Formula & Symmetry & Case & Theory & V/N [Å3/atom] & experimental value \\
\hline
KAgZrF6 & P312 & - & DFT (r2SCAN) & 18.4 & - \\
Y4NS3 & Cmmm & - & MS-B86bl & 19.7 & - \\
intermetallic YNiGa2 & R-3m & - & DFT (r2SCAN) & 18.0 & YNiGa2 (Cmcm): volume 17.18 Å³/atom (diffraction) \\
312 MAX phase Ti3C2Ge & - & +0.8% equibiaxial strain in (0001) & DFT (PBEsol) & 12.1 & - \\
cesium lithium silver telluride CsLiAg2Te2 & P-3m1 & - & MS-PBEl & 29.8 & - \\
K2CaIBr3 & Cm & - & DFT (PBEsol) & 34.0 & - \\
PdIn & Pm-3m & +1.6% uniaxial strain along [110] & DFT-LDA & 16.6 & - \\
PtCu2Al & F-43m & - & DFT (r2SCAN) & 13.1 & - \\